Simulation summary

Crystal & Space group & System & Functional & Remark & Result & experiment \\
\hline
LiNbO2 & P-3m1 & - & PBE & - & volume 11.0 Å³ per atom & LiNbO2 (P63/mmc): volume 9.66 Å³/atom (diffraction) \\
CrNBr & Cmmm, #65 & external pressure of 6 GPa & r²SCAN & - & density of states within about 0.2 eV of the Fermi level 0.361 states/eV per atom; spin polarisation near the Fermi level 96.73 %; largest spin moment on one atom 2.291 μB & - \\
cadmium monoxide & F-43m, #216 & biaxial ε∥ = +0.75%, (001) plane & LDA & - & volume 15.9 Å³ per atom & unstrained CdO (Fm-3m): volume 12.95 Å³/atom (diffraction) \\
SnSiO4 & P21, #4 & - & HSE06@PBE & - & calculated band gap 4.28 eV & - \\
In4AlPSb4 & P4mm, #99 & - & LDA & - & density of states within about 0.2 eV of the Fermi level 0.459 states/eV per atom & - \\
pyrite-type ruthenium diselenide & - & - & HSE06 & - & calculated band gap 1.08 eV & band gap 0.76 eV (single crystal, optical absorption) \\
La2AgCuAs4 & P-4m2 & - & PBEsol & - & volume 21.4 Å³ per atom & - \\
calcium digermanide & I4/mmm, #139 & - & PBE & - & longitudinal speed of sound in a polycrystal 3.992 km/s; transverse speed of sound in a polycrystal 1.936 km/s; elastic Debye temperature 229.9 K & - \\
ZrTiI8 & C2, #5 & biaxial ε∥ = -0.5%, (100) plane & r2SCAN+D3(BJ) & - & energy relative to the unstrained cell 0.284 meV/atom; mean in-plane stress, positive in tension -0.188 GPa & - \\
InGaSeTe & P63mc & - & PBE+D3 & doubtful: it includes the strain energy of another functional's geometry & formation energy -0.39 eV per atom & - \\
PtPI & - & two-dimensional structure, isotropic in-plane strain of +4% & PBEsol & doubtful & ionization potential 4.28 eV & - \\
VCoSi & Pnma, #62 & shear strain of +2.25% between the [001] and [010] directions & PBEsol & - & mean distance to the nearest neighbour 2.298 Å; shortest distance from Co to its first shell of neighbours 2.209 Å; longest distance from Co to its first shell of neighbours 2.256 Å & - \\